{"formula": "MnFeCoNi₉", "sg": "P4mm", "xc": "DFT-PBEsol", "volume [Å³ per atom]": 10.6}
{"formula": "NaVFeF₇", "sg": "Cmcm", "xc": "PBE+U", "volume [Å³ per atom]": 12.8}
{"formula": "HfTi₇Si₈", "sg": "Pm", "case": "-3% (001) biaxial strain", "xc": "PET-OMat-S (machine-learned potential)", "volume [Å³ per atom]": 14.8}
{"formula": "MgGeN2", "sg": "R3m", "case": "at 15 GPa", "xc": "DFT-PBEsol", "volume [Å³ per atom]": 11.0}
{"formula": "hexagonal TiB₂", "xc": "DFT-r2SCAN", "volume [Å³ per atom]": 8.5, "observed": "volume 8.59 Å³/atom (diffraction)"}
{"formula": "HfSi", "sg": "Cmcm", "xc": "DFT-PBE", "volume [Å³ per atom]": 20.1, "observed": "HfSi (Pnma): volume 16.97 Å³/atom (diffraction)"}
{"formula": "SiO2", "sg": "Pccn", "xc": "non-SCC DFTB (tight binding)", "volume [Å³ per atom]": 13.0, "observed": "SiO2 (P3221): volume 12.56 Å³/atom (diffraction)"}
{"formula": "MnFe₂Ni₃", "sg": "P4/mmm", "case": "-0.8% (001) biaxial strain", "xc": "MEAM (force field)", "volume [Å³ per atom]": 11.4}
{"formula": "paraelectric LiTaO₃", "case": "ε_[1-100] = -1.5%, uniaxial", "xc": "SevenNet-l3i5 (machine-learned potential)", "volume [Å³ per atom]": 10.9, "observed": "unstrained LiTaO3 (R3c): volume 10.56 Å³/atom (diffraction)"}
{"formula": "RuNiSi₂", "sg": "P2₁", "xc": "DFT-PBEsol", "volume [Å³ per atom]": 12.0}
{"formula": "C₅Si₇", "sg": "Cm", "xc": "PET-OMat-S (machine-learned potential)", "volume [Å³ per atom]": 12.7}
{"formula": "CrTiN2", "sg": "P4/mmm", "xc": "SevenNet-l3i5 (machine-learned potential)", "volume [Å³ per atom]": 9.3}
{"formula": "TiAl", "sg": "P-6m2", "case": "+1% (0001) biaxial strain", "xc": "DFT-PBEsol", "volume [Å³ per atom]": 16.5}
{"formula": "CaTaTe₃", "sg": "P6₃/mmc", "xc": "PET-OMat-S (machine-learned potential)", "volume [Å³ per atom]": 30.1}
{"formula": "BaSrTi2O6", "sg": "Fm-3m", "case": "+1.5% biaxial strain in the (001) plane", "xc": "DFT-PBEsol", "volume [Å³ per atom]": 12.4}
{"formula": "Na₆S₅O", "sg": "P31m", "case": "+2.4% (0001) biaxial strain", "xc": "DFT-PBEsol", "volume [Å³ per atom]": 21.7}
{"formula": "InSb₂AlN₄", "sg": "P3m1", "xc": "optB88-vdW", "volume [Å³ per atom]": 16.7}
{"formula": "RuPdNi₂Si₂Ge₂", "sg": "Pm", "xc": "DFT-r2SCAN", "volume [Å³ per atom]": 13.7}
{"formula": "CdZn₃O₄", "sg": "Pm", "xc": "DFT-PBEsol", "volume [Å³ per atom]": 12.8}
{"formula": "Nb2CN", "sg": "Pmm2", "case": "+1% biaxial strain in the (100) plane", "xc": "DFT-r2SCAN", "volume [Å³ per atom]": 11.4}
{"formula": "AsTaF₈", "sg": "Cmmm", "case": "under 1 GPa pressure", "xc": "PBE+D3(BJ)", "volume [Å³ per atom]": 14.4}
{"formula": "chalcopyrite AgGaSe2", "sg": "I-42d", "xc": "DFT-r2SCAN", "volume [Å³ per atom]": 24.9, "observed": "volume 24.26 Å³/atom (diffraction)"}
{"formula": "Na₂Mg₂CSe", "sg": "Pmm2", "xc": "DFT-PBEsol", "volume [Å³ per atom]": 21.7}
{"formula": "InAlBi₂", "sg": "R-3m", "case": "ε_[0001] = +1.5%, uniaxial", "xc": "DFT-PBE", "volume [Å³ per atom]": 29.3}